Computed values

When CaMg₂Bi₂ (space group P3̄m1, trigonal) is calculated with WC, the GH is 24.49 GPa, the E_VRH is 60.64 GPa, the C11 is 73.55 GPa, the C12 is 26.71 GPa and the C13 is 21.81 GPa. When MnCoNi₆ (space group Pmm2, orthorhombic) is calculated with MEAM (force field), the GH is 82.92 GPa, the E_VRH is 216.7 GPa, the Poisson's ratio (Voigt–Reuss–Hill average) is 0.307, the polycrystalline longitudinal sound velocity is 5.862 km s⁻¹, the aggregate shear-wave velocity VS is 3.095 km s⁻¹ and the Debye temperature from elastic constants is 460.8 K. We ran PET-OMat-S (machine-learned potential) on AuLiI₂ (space group R3m, rhombohedral) and found that its GH is 6.24 GPa, its E_VRH is 17.06 GPa, its C11 is 35.93 GPa, its C12 is 21.03 GPa, its C13 is 12.96 GPa and its C33 is 29.74 GPa. When BiAlO3 (space group R3c) (at 5 GPa) is calculated with CHGNet 0.3.0 (machine-learned potential), the GH is 68.96 GPa, the E_VRH is 182.0 GPa, the C11 is 273.1 GPa, the C12 is 139.8 GPa, the C13 is 116.3 GPa and the C33 is 232.9 GPa. When Ga₃Al₃P₄As₂ (space group Pmm2, orthorhombic) is calculated with SevenNet-l3i5 (machine-learned potential), the GH is 36.90 GPa and the E_VRH is 95.07 GPa. We ran EAM (force field) on CoAgCu (space group P3m1, trigonal) and found that its GH is 38.64 GPa, its E_VRH is 105.7 GPa, its C11 is 199.2 GPa, its C12 is 105.2 GPa, its C13 is 93.62 GPa and its C33 is 219.0 GPa. We ran SevenNet-l3i5+D3(BJ) (machine-learned potential) on SnTiS₄ (space group P3̄m1, trigonal) and found that its GH is 28.02 GPa, its E_VRH is 70.27 GPa, its C11 is 139.2 GPa, its C12 is 41.15 GPa, its C13 is 18.86 GPa and its C33 is 51.20 GPa. When LaYPt₄Si₄ (space group P4mm, tetragonal) is calculated with PET-MAD-S 1.6 (machine-learned potential), the GH is 40.89 GPa, the E_VRH is 111.5 GPa, the C11 is 208.7 GPa, the C12 is 73.10 GPa, the C13 is 118.3 GPa and the C33 is 200.3 GPa. When ordered Ge₀.₁₂₅Si₀.₈₇₅ (space group Pm, monoclinic) is calculated with DFT-PBEsol, the GH is 59.47 GPa, the E_VRH is 146.4 GPa, the Poisson's ratio (Voigt–Reuss–Hill average) is 0.231, the Vickers hardness (empirical model) is 8.979 GPa and the polycrystalline longitudinal sound velocity is 7.862 km s⁻¹. When BaSrGe2O6 (space group P4/mmm) is calculated with DFT-PBE, the GH is 109.1 GPa, the E_VRH is 262.4 GPa, the C11 is 250.3 GPa, the C12 is 97.37 GPa, the C13 is 94.06 GPa and the C33 is 250.8 GPa. When RuPdSi4 (space group P4/mmm) is calculated with PET-OMat-S (machine-learned potential), the GH is 17.74 GPa, the E_VRH is 51.16 GPa, the C11 is 178.1 GPa, the C12 is 120.8 GPa, the C13 is 140.5 GPa and the C33 is 163.5 GPa. We ran DFT-PBEsol on zinc-blende GaN (space group F-43m) (at 4 GPa) and found that its GH is 107.4 GPa, its E_VRH is 274.5 GPa, its C11 is 286.9 GPa, its C12 is 164.9 GPa and its C44 is 156.9 GPa. In the lab, GaN (F-43m) shows a Young's modulus of 293 GPa (film, Berkovich nanoindentation), a C12 of 149 GPa (film, 515 nm, 295 K, surface Brillouin scattering) and a C44 of 157.7 GPa (film, 515 nm, 295 K, surface Brillouin scattering). In the lab, GaN (F-43m) at ambient pressure shows a C11 of 285 GPa (4.7 K, picosecond acoustics). In the lab, GaN (P63mc) at ambient pressure shows a shear modulus of 120 GPa (isotropic average).